First-principles data

Crystal; Method; Volume [Å³/atom]; experiment
fluorite-type GeO2; r2SCAN; 8.9; GeO2 (P42/mnm): volume = 9.22 Å³/atom (diffraction)